Computed values

## GeBi₃SbS₇ [P3m1]
DFT-LDA results
remark: doubtful
hole eff. mass (directional harmonic avg.): 0.571 mₑ

## demicheleite-(Cl) (bismuth thiochloride) [Pnma]
PBE0@PBE results
computed Eg: 3.09 eV
lab value: band gap 1.89 eV (experimental value quoted from Springer Materials)

## CaFe2ZrO6 [R3]
DFT (PBE) results
mass density: 4.968 g/cm³
average nearest-neighbour interatomic distance: 2.004 Å
unit-cell parameter a: 5.458 Å
unit-cell edge length c: 13.17 Å
average nearest-neighbor distance at the 3-coordinate Ca site: 2.261 Å

## CrTaTe₄ [P6̄m2]
rev-vdW-DF2 results
remark: doubtful: the cells may be in different spin or electronic states, so their differences needn't come from the stated change
mass density: 7.851 g/cm³
average nearest-neighbour interatomic distance: 2.749 Å
unit-cell parameter a: 3.667 Å
unit-cell edge length c: 13.50 Å
average nearest-neighbor distance at the 3-coordinate Te site: 2.749 Å

## Pt5Ni3 [Cmm2]
MEAM (force field) results
lowest optical phonon frequency at Γ (imaginary shown as negative): 93.03 cm⁻¹

## WMoS₂Se₂ [Pm], -3% (001) biaxial strain
HSE06@PBE results
computed Eg: 1.31 eV
lab value: WMoS2Se2 (alloy, P63/mmc): optical gap 1.74 eV (nanostructure, UV-Vis absorbance)

## indium monophosphide (InP)
HSE06 hybrid DFT results
computed Eg: 1.22 eV
lab value: band gap 1.35 eV (300 K)

## Au₅Ag₃Sn₈ [P3̄m1]
PET-OMat-S (machine-learned potential) results
bulk elastic modulus: 64 GPa

## zinc-blende GaN [F-43m]
DFT-LDA results
volume per atom: 11.1 Å³/atom
lab value: GaN (P63mc): volume 11.52 Å³/atom (diffraction)

## BaTi₂HfO₆ [R32]
MACE-MPA-0 (machine-learned potential) results
remark: without LO-TO splitting
highest-frequency Γ mode without LO–TO splitting: 598 cm⁻¹

## scheelite-type hafnium germanate, uniaxial strain ε = -0.5% along [100]
PET-OMat-S (machine-learned potential) results
volume per atom: 10.5 Å³/atom
lab value: unstrained HfGeO4 (I41/a): volume 10.34 Å³/atom (diffraction)

## CsSn₂Cl₅ [I4/mcm], +2% (001) biaxial strain
DFT (PBE) results
computed smallest direct gap: 3.142 eV

## CuAu-ordered AISe [P4̄m2]
DFT (PBEsol) results
lowest optical phonon frequency at Γ (imaginary shown as negative): 33.40 cm⁻¹

## C11b Cr₂Al
SevenNet-l3i5 (machine-learned potential) results
remark: without LO-TO splitting
highest-frequency Γ mode without LO–TO splitting: 383 cm⁻¹

## InAlAsSb [Pmm2], constrained to the InGaAsSb lattice
DFT (PBE) results
bulk elastic modulus: 47 GPa

## MoTaS₃Se [P6̄m2]
DFT (PBE) results
computed Eg: 0.00 eV

## InGaAlN₃ [Cm], uniaxial strain ε = +1% along [100]
DFT (PBE) results
ΔE vs. the undeformed cell: 0.827 meV per atom
uniaxial stress (tension positive): 2.179 GPa

## In₄P₂AsSb [Cm]
DFT (PBEsol) results
θD from the mean sound velocity: 243.9 K

## rhombohedral diindium trioxide
DFT (PBE) results
volume per atom: 13.2 Å³/atom
lab value: volume 12.61 Å³/atom (diffraction)

## CaZn₃S₄ [P3m1]
DFT-LDA results
formation enthalpy: -1.11 eV/atom

## NaCuBr₂ [R3̄m]
DFT (PBEsol) results
remark: doubtful
hole eff. mass (directional harmonic avg.): 1.405 mₑ

## PbBi₂Te₄ [I4̄m2], pressure: 3 GPa
DFT-LDA results
volume per atom: 32.4 Å³/atom

## WO3 [Pm-3m]
r2SCAN meta-GGA results
remark: doubtful: it includes the strain energy of another functional's geometry
formation enthalpy: -2.22 eV/atom
lab value: formation enthalpy -843 kJ/mol (ReO3 type)

## GeSb₂SeTe₃, two-dimensional structure, biaxial in-plane strain ε = -1.2%
RPBE results
computed Eg: 0.40 eV